DFT results

Task: estimate the PBEsol+D3(BJ) result for Si₃C (No. 115).
Answer: cell volume per atom 14.2 Å^3/atom

Task: estimate the DFT (r2SCAN) result for δ-AuSn (No. 194) (+3% uniaxial strain along [1-100], other dimensions held).
Answer: lowest optical phonon frequency at Γ (imaginary shown as negative) 41.79 1/cm

Measurements on unstrained ZnSe (P63mc) find a volume of 22.39 Å³/atom (diffraction).
Q: What does rMS-RPBEl give for wurtzite zinc monoselenide (No. 186) (-0.5% uniaxial strain along [11-20])?
A: The cell volume per atom is 23.4 Å^3/atom.

Q: What does DFT-PBEsol give for YNi₂Cu₄ (No. 139)?
A: The B_0 is 147 GPa.

Experimentally, VRh3 (Pm-3m) has a volume of 13.55 Å³/atom (diffraction).
Q: What does MACE-MPA-0 (machine-learned potential) give for VRh₃ (No. 194)?
A: The cell volume per atom is 13.8 Å^3/atom.

Task: estimate the DFT (r2SCAN) result for Co₃GeAl₂ (No. 123).
Answer: magnetic moment per atom 0.27 μB per atom

Q: What does r2SCAN+rVV10 give for WSnS₂Se₂ (No. 160)?
A: The lattice constant a is 3.447 angstrom, the c lattice constant is 37.92 angstrom, the calculated density is 6.697 g/cm3 and the average distance from each atom to its closest neighbor is 2.547 angstrom.

Q: What does DFT (r2SCAN) give for MgTaCo₂ (No. 123) (+1.6% biaxial strain in the (001) plane)?
A: The cell volume per atom is 14.6 Å^3/atom.

Q: What does DFT (LDA) give for In₂Sn (No. 12) (remark: doubtful)?
A: The electronic density of states near the Fermi level (within about 0.2 eV) is 0.442 states/eV per atom.

Task: estimate the hybrid DFT (HSE06) result for LaLu₃S₄TeSe (No. 1).
Answer: mean La–neighbor distance (6 nearest neighbors) 2.909 angstrom

Task: estimate the DFT (r2SCAN) result for half-Heusler NbFeBi (F-43m).
Answer: reciprocal of the direction-averaged inverse hole effective mass 0.958 m₀

Task: estimate the DFT (r2SCAN) result for MoCo3Al2 (P4/mmm).
Answer: electronic density of states near the Fermi level (within about 0.4 eV) 0.493 states/eV per atom and highest Γ-point phonon frequency of the simulation cell 431.8 1/cm